First-principles data

HSE06 predicts that Bi₃MnNb₁₂O₃₆ (P1) has a calculated VBM–CBM gap of 2.69 eV.

HSE06 predicts that In₃RbS₅ (P2/m) has a calculated VBM–CBM gap of 2.11 eV.

r2SCAN+rVV10 gives La3GaSe2 (Fddd) a shear modulus of 32 GPa and a Young's modulus of elasticity of 82 GPa.

r2SCAN predicts that Ag2InGaTe4 (I-4) has a lowest formation energy of an AB + BA antisite defect pair of 0.04 eV.

r2SCAN+rVV10 predicts that Sc₅Se₄Si (I4/m) has an elongation ratio of the Wulff shape of 1, a flatness of the Wulff construction of 1, a surface energy weighted by Wulff facet area fractions of 0.804 J m⁻², a formation energy of a 5-nanometer particle of -1.548 eV per atom and a sphericity of the equilibrium crystal shape of 0.84.

r2SCAN gives CoTc₃ (P6₃/mmc) a ρ of 11.14 g/cc, an energy relative to the most stable decomposition products of -2 meV/atom, a cohesive energy (E_coh) of 5.88 eV per atom and a total DOS at the Fermi energy of 0.78 per eV per atom.

r2SCAN predicts that Ag₃BaMg₂ (Cmcm) has a K0 of 39 GPa.

DD-r2SCANH with spin-orbit coupling predicts that In₂O₆SnZn (Ibca) has a calculated VBM–CBM gap of 3.59 eV.

HSE06 gives F₂Ge (P2₁2₁2₁) a calculated VBM–CBM gap of 5.21 eV.

r2SCAN+rVV10 predicts that Mo₂O₁₁Se₂Sr (P-1) has a net magnetization of 0.00 μB per atom.

r2SCAN predicts that Ce2FeO5 (Pnma) has a K0 of 144 GPa.

r2SCAN gives a dilute Co solute in YHfN2 (R-3m) a dilute heat of solution of Co of 1.67 eV, a dissolution energy of cobalt at saturation of 1.67 eV and a lattice volume change per dissolved cobalt atom of -5.6 Å3.

PBEsol gives AsTe₃Y₄ (Cmmm) (compare: mixture) a volume calculated with the PBEsol functional of 27.14 Å³ per atom and an E_f (PBEsol) of -1.479 eV per atom.

r2SCAN predicts that an interstitial silicon atom in C₇Y₄ (P2₁/c) (remark: may include the filling of a band) has a binding energy (BE) of one additional Si atom of -2.81 eV.

r2SCAN predicts that Cu2Mg28InAlO32 (Cmmm) (temperature: 300, carriers: electrons, doping: 19) has a calculated electronic band gap of the bands employed of 1.82 eV.

r2SCAN predicts that a neutral N vacancy in LiSr2Fe2N3 (C2/c) has a change in total cell magnetization due to one vacancy of 1 μ_B.

PBE0 predicts that Ag₇Au₈F₃₂Zn (I422) has a heat of formation of -1.20 eV per atom.

derived from HSE06, and from the study of doping limits (r2SCAN, against HSE06's band edges) gives wurtzite CdS an energy difference between the n-type and p-type doping limits of 3.15 eV.

the study of doping limits (r2SCAN+rVV10, against HSE06's band edges) predicts that Te₂TlY (R-3m) has a p-type pinning level E_pin − E_VBM of -1.05 eV, a depth of the n-type pinning level below the bottom of the conduction band of 0.36 eV and a higher of the two doping limits, each measured into the gap from its band edge of 0.36 eV.

r2SCAN gives perovskite NdO₃Sc a heat of formation of -3.79 eV per atom.

r2SCAN gives Cu₃Pd₄(2 0 -3) (C2/m) a surface energy of 1.55 J m⁻².

HSE06 gives K2TcBr4Cl2 (I4/mmm) a calculated VBM–CBM gap of 2.68 eV.

r2SCAN gives P₆Pb₂Pd₂₁ (Fm-3m) a heat of formation of -0.50 eV per atom.

r2SCAN predicts that LuNi₂ Laves phase (Fd-3m) has a K0 of 144 GPa.

r2SCAN+rVV10 predicts that CuGeNO(1 1 0) (Pmc2₁) has an electron work function of 5.67 eV.

r2SCAN gives O₆V₂W (P4₂/mnm) a heat of formation of -2.54 eV per atom.

r2SCAN gives Bi₂Th (Pnma) a ρ of 11.12 g/cc, an energy relative to the most stable decomposition products of 7 meV/atom, a cohesive energy (E_coh) of 4.16 eV per atom and a total DOS at the Fermi energy of 0.09 per eV per atom.

r2SCAN gives Ca₂Cu₂Rh (Immm) a K0 of 70 GPa.

As measured, CdIn2Se4 (P-42m) has a band gap of 1.55 eV (photocurrent spectral response in a photoelectrochemical cell). HSE06 gives CdIn2Se4 (P-42m) a calculated VBM–CBM gap of 1.82 eV.

r2SCAN predicts that CsOSe₂Ti₂ (P4/mmm) has a volume per atom of 22.4 Å³ per atom.

r2SCAN gives InMgZr(1 0 0) (Amm2) a surface energy of 1.36 J m⁻².

r2SCAN gives the (0001) surface of Mn2Ga2Si (P-3m1) a surface energy of 1.35 J m⁻².